First-principles data

Q: What does r²SCAN give for triclinic ordered Sn0.25Ge0.75O (#1) (+1.5% biaxial strain in the (001) plane)?
A: The computed lowest direct band-gap energy E_dir is 2.035 eV.

Q: What does DSH give for orthorhombic hafnium germanate (#31)?
A: The computed lowest direct band-gap energy E_dir is 4.881 eV.

Task: estimate the GLLB-SC result for rhombohedral ordered In0.5Al0.5Sb (#160) (-1.5% biaxial strain in the (0001) plane).
Answer: computed lowest direct band-gap energy E_dir 1.025 eV

Q: What does LC-ωPBE give for tetragonal silicon diselenide (#122)?
A: The computed lowest direct band-gap energy E_dir is 8.159 eV.

In the lab, KO3Cl (P21/m) shows a band gap of 8.0 eV (reflection and photoemission yield spectra).
Task: estimate the HSE result for KO3Cl phase I.
Answer: computed lowest direct band-gap energy E_dir 7.478 eV

Experimentally, BeSe (zincblende, F-43m) has a smallest direct gap of 5.5 eV (direct gap at zone centre).
Q: What does HSE06+D3(BJ) give for BeSe (P4/nmm)?
A: The computed lowest direct band-gap energy E_dir is 3.506 eV.

Task: estimate the DD-RSH-CAM result for monoclinic ordered Cd0.2Zn0.8O (#12) (on the lattice of MgZn4O5).
Answer: computed lowest direct band-gap energy E_dir 4.236 eV

Experimentally, unstrained ZnTe (F-43m) has a band gap of 2.26 eV.
Q: What does GGA-PBEsol give for zincblende zinc telluride (+1% uniaxial strain along [111])?
A: The computed lowest direct band-gap energy E_dir is 1.183 eV.

Q: What does r²SCAN+D3(BJ)-ATM give for TiSi3C4 (Pmm2) (+1% biaxial strain in the (001) plane)?
A: The computed lowest direct band-gap energy E_dir is 1.810 eV.

Task: estimate the HLE17 result for orthorhombic ordered Sn0.25Ge0.75O2 (#65).
Answer: computed lowest direct band-gap energy E_dir 1.555 eV

Q: What does HSE give for LaAgMo2O8 (I-4) (at 20 GPa)?
A: The computed lowest direct band-gap energy E_dir is 3.181 eV.

Q: What does revTPSS give for orthorhombic Cd2HgS2Te (#44) (+1.5% biaxial strain in the (010) plane)?
A: The computed lowest direct band-gap energy E_dir is 0.250 eV.

Q: What does PBEsol+SOC give for tetragonal NaClF (#139)?
A: The computed lowest direct band-gap energy E_dir is 1.975 eV.

Task: estimate the HSE result for rhombohedral barium magnesium vanadium oxide Ba2MgV2O8 (#166).
Answer: computed lowest direct band-gap energy E_dir 5.501 eV

Task: estimate the HSE result for CaTe (Pm-3m) (at 1.5 GPa) (remark: doubtful: the gap is so narrow that the bands may be crossed or inverted).
Answer: computed lowest direct band-gap energy E_dir 0.127 eV

Task: estimate the SCAN0 result for BaPbSnO4 (Cmcm).
Answer: computed lowest direct band-gap energy E_dir 5.041 eV

Experimentally, BiInS3 (Pnma) has a band gap of 1.3 eV (film, 500 nm, optical absorption).
Q: What does GGA-PBEsol give for monoclinic bismuth indium sulfide BiInS3 (#11) (-0.8% biaxial strain in the (010) plane)?
A: The computed lowest direct band-gap energy E_dir is 1.480 eV.

Q: What does DD-RSH-CAM give for orthorhombic lead cadmium selenide PbCd2Se3 (#44) (on the lattice of PbCd2S3)?
A: The computed lowest direct band-gap energy E_dir is 2.289 eV.

Q: What does DD-r²SCANH give for trigonal lithium hafnium bromide Li2HfBr6 (#162)?
A: The computed lowest direct band-gap energy E_dir is 5.886 eV.

Q: What does GW (G0W0@HSE06) give for tetragonal gallium niobate (#82)?
A: The computed lowest direct band-gap energy E_dir is 7.570 eV.

Task: estimate the DD-r²SCANH result for SrBi2Al2O7 (R32).
Answer: computed lowest direct band-gap energy E_dir 6.008 eV

Task: estimate the GGA-PBEsol result for Ag3In2I5 (C2/m).
Answer: computed lowest direct band-gap energy E_dir 1.462 eV

When Cu2O (Pn-3m) at ambient pressure is measured, the band gap is 2.1 eV (direct).
Q: What does rSCAN give for cuprite dicopper oxide (at 2 GPa)?
A: The computed lowest direct band-gap energy E_dir is 0.800 eV.

Q: What does DD-RSH-CAM give for monoclinic lanthanum zirconate (#12) (on the lattice of Y2Zr2O7)?
A: The computed lowest direct band-gap energy E_dir is 7.003 eV.